DFT results

Li2SnO3 (space group Cmmm), +2.4% uniaxial strain along [100], other dimensions held by rigid-ion Morse (force field) -> E_strained − E_unstrained 6.208 meV atom⁻¹, applied uniaxial stress (σ > 0 for tension) 7.516 GPa
TiP (space group P-6m2) by r2SCAN -> average DOS within approximately ±0.2 eV of the Fermi level 0.322 states/eV per atom, average Fermi velocity 3.772 10⁵ m/s, degree of spin polarisation around EF 15.97 %, largest local magnetic moment (spin contribution) 0.629 μ_B
epsilon-TiO, (10-10) plane strained biaxially by -0.8% by GFN1-xTB (tight binding) -> volume per atom 10.0 Å3/atom; vs experimental value: unstrained TiO (Fm-3m): volume = 9.89 Å³/atom (diffraction)
tetragonal Pt2FeNb (space group P4/mmm, #123) by HSE06 -> heat of formation -0.57 eV atom⁻¹